Crystal, Symmetry, Case, Theory, Remark, Static dielectric constant, experimental value
monoclinic CsMgAuSe2, P2/c, -, GGA-PBEsol, doubtful: it relaxed to a cell whose proportions differ from the given one's by over 8%, 10.3, -
InAl4N5, Imm2, -, GGA-PBEsol, -, 9.4, -
orthorhombic ordered K2Si0.5Ge0.5As2, I222, -, GGA-PBEsol, doubtful, 11.8, -
orthorhombic indium niobate, Pnc2, biaxially strained by -1.2% in the (001) plane, r2SCAN+D3(BJ), -, 18.5, -
orthorhombic Ca3MgO4, Cmmm, "ε_[001] = +0.8%, uniaxial", r2SCAN+D3(BJ), -, 17.0, "Ca3MgO4 (alloy, Fm-3m): static permittivity 10 (film, 15 nm, capacitance-voltage)"
tetragonal SrNbNO2, P4mm, -, r2SCAN+D3(BJ)-ATM, -, 26.7, -
CaBiAsO6, P312, -, GGA-PBEsol, -, 12.3, -
monoclinic NaC2Se2, C2/m, -, r²SCAN, -, 9.1, -
CaMg5Se6, Cm, -, r²SCAN, -, 6.7, -
triclinic Ag2HPS4, P1, -, GGA-PBEsol, -, 10.5, -
cubic barium hexafluorogermanate, Fm-3m, keeping the BaSnF6 lattice, r²SCAN, -, 6.2, -
tetragonal CsRbCaH4, I4mm, "[100], [001] shear strain component = +3%", GGA-PBEsol, -, 9.5, -
SrSnO2, Pmmn, -, GGA-PBEsol, doubtful, 9.6, -
cubic zinc telluride, -, "ε_[111] = -1.6%, uniaxial", r²SCAN, -, 10.4, "unstrained ZnTe (zincblende, F-43m): static permittivity 9.7 (300 K)"
LT-zirconium molybdate, -, "ε_[001] = -1%, uniaxial", r²SCAN, -, 11.7, -
orthorhombic Li5NBr2, Immm, at a pressure of 4 GPa, r²SCAN, -, 6.6, -
orthorhombic HfSnO4, Pnc2, -, GGA-PBEsol, -, 17.0, -
La3O4I, P4/mmm, -, r2SCAN+D3(BJ)-ATM, -, 16.9, -
orthorhombic ordered Mg0.5Cd0.5O, Pmmn, -, GGA-PBEsol, -, 20.4, -
tetragonal SrMg2H6, P4/mmm, at a pressure of 4 GPa, r²SCAN, -, 8.6, -
monoclinic Rb2TeBr4I2, C2/m, keeping the K2TeBr4I2 lattice, GGA-PBEsol, -, 8.9, -
CsScS2O8, P-3m1, -, GGA-PBEsol, -, 7.9, -
4H-SiC, P63mc, -, r²SCAN, -, 10.0, "static permittivity 9.66 (4H, 300 K)"
monoclinic Ba2SrWO6, C2/m, -, GGA-PBEsol, -, 26.7, -
rhombohedral lead metastannate, R3m, -, r²SCAN, doubtful: two programs disagree under PBEsol, 51.6, "PbSnO3 (phase not stated): static permittivity 12 (ceramic, 293 K, at 1 MHz)"
monoclinic CaTl2Cl4, C2/m, -, r²SCAN, "doubtful: the cells may differ in a second way, such as a distortion that only some of them made, so their differences needn't come from the stated change", 13.3, -
orthorhombic InGaAlP3, Cmc21, -, GGA-PBEsol, doubtful, 12.2, -
monoclinic LaYTl2Te4, P2/m, -, r²SCAN, doubtful, 20.9, -
cubic LiNbOsSn, F-43m, -, GGA-PBEsol, -, 45.1, -
rhombohedral BeZn3S4, R3m, "ε_[1-100] = +0.8%, uniaxial", r²SCAN, -, 8.4, -
orthorhombic La3TaO7, C2221, -, r²SCAN, -, 46.2, -
rhombohedral LuGa2AlO6, R-3, -, GGA-PBEsol, -, 16.5, -